Calculations on Cs<sub>2</sub>CdI<sub>4</sub> (space group #62) with HSE06 yield a calculated band-gap energy of 3.90 eV. Calculations on Sc<sub>2</sub>PtSi (space group #225) with r2SCAN yield a formation energy from the elements of -0.90 eV per atom. Calculations on the (211) surface of SrAuGa (space group P213) with r2SCAN+rVV10 yield an E<sub>surf</sub> of 0.97 J/m2. With G₀W₀@r2SCAN, we obtain for KC<sub>4</sub>ON<sub>3</sub>H<sub>2</sub> (space group #14) a calculated QP gap at the G0W0 level of 7.05 eV. Calculations on Er<sub>3</sub>CuAl<sub>3</sub>Si<sub>2</sub> (space group #189) with LDA yield a bulk modulus K of 105 GPa. With r2SCAN+rVV10, against HSE06's band edges, we obtain for a Zn atom occupying an In lattice site (Zn<sub>In</sub>) in AgHg<sub>2</sub>InS<sub>4</sub> (space group #8) a defect acceptor level above the valence band edge of 0.04 eV and a depth of the defect's deepest level from the nearer band edge of 0.04 eV. Calculations on the neutral O vacancy (V<sub>O</sub>) in monoclinic AlNbO<sub>4</sub> (space group #12) (O-rich chemical potentials) with r2SCAN+rVV10 yield an E<sub>form</sub> of 6.11 eV. With r2SCAN, we obtain for ScZrAs<sub>2</sub> (space group #141) a ρ of 5.84 g/cm³, an energy relative to competing phases of 12 meV/atom, an atomisation energy per atom of 5.32 eV per atom and an electronic DOS g(E<sub>F</sub>) of 0.40 per eV per atom. Calculations on wurtzite GaN (start: r²SCAN) with G₀W₀@r2SCAN yield a lowest direct r2SCAN+G0W0 bandgap of 3.51 eV and an energy of the minimum direct gap above E<sub>g</sub> in r²SCAN-based G₀W₀ of 0.00 eV. In experiments on GaN (P63mc), the band gap is 3.39 eV (2H, direct). Calculations on ordered CdTe<sub>0.2</sub>Se<sub>0.8</sub> (space group #82) with r2SCAN+rVV10 yield a formation energy from the elements of -0.68 eV per atom. With r2SCAN, we obtain for WO<sub>3</sub> (space group #14) a mean atomic volume of 13.3 Å³/atom. Measurements on WO3 (P4/nmm) find a volume of 13.83 Å³/atom (diffraction). With r2SCAN+rVV10, we obtain for the CsSrH<sub>3</sub> (3 1 0) surface (space group #221) an E<sub>surf</sub> of 0.46 J/m2. With a hydrogen-like model (on r2SCAN's band mass), we obtain for a Mg interstitial (Mg<sub>i</sub>) in Cu<sub>2</sub>HgSnSe<sub>3</sub>S (space group #8) (remark: a hydrogen-like estimate) a donor CTL below the CB minimum of 0.01 eV and a depth of the defect's deepest level from the nearer band edge of 0.02 eV. Calculations on Hf3In4 (space group P4/mbm) with PBEsol yield a bulk modulus K of 88 GPa. Calculations on SnPO3F (space group P21/c) with HSE06 yield a calculated smallest direct gap of 4.45 eV. With r2SCAN+rVV10, we obtain for the B2 LaZn (1 1 0) surface an E<sub>surf</sub> of 0.97 J/m2. Calculations on Fe<sub>6</sub>SiB<sub>2</sub> (space group #71) with r2SCAN yield a mean atomic volume of 10.0 Å³/atom. With r2SCAN+rVV10, we obtain for Cd4TeSeS2 (space group I-42m) a ρ of 5.33 g/cm³, an energy relative to competing phases of 24 meV/atom and an atomisation energy per atom of 2.76 eV per atom. Calculations on MnGaAl2 (space group I4/mmm) with r2SCAN yield a maximum magnetic moment on an individual atom of 3.19 Bohr magnetons, a spontaneous magnetization of 0.00 T, a spin polarization ratio at the Fermi energy (absolute value) of 0.00 % and an energetic preference for ferromagnetism over the lowest-lying alternative ordering of -95 meV per magnetic atom. With r2SCAN+rVV10, we obtain for Sr<sub>3</sub>Lu<sub>4</sub>O<sub>9</sub> (space group #146) a magnetic moment of 0.00 Bohr magnetons per atom. With r2SCAN+rVV10, we obtain for Ba<sub>2</sub>MgP<sub>2</sub> (space group #36) a modulus of rigidity (G) of 25 GPa and a Young modulus of 63 GPa. With r2SCAN+rVV10, we obtain for the (11-20) surface of Mg2RhCu3 (space group R-3m) an E<sub>surf</sub> of 1.77 J/m2. Calculations on La<sub>3</sub>BiO<sub>6</sub> (space group #199) with HSE06 yield a calculated band-gap energy of 3.80 eV. Calculations on MnTa2Se6 (space group C2/m) with r2SCAN+rVV10 yield a formation energy from the elements of -0.82 eV per atom.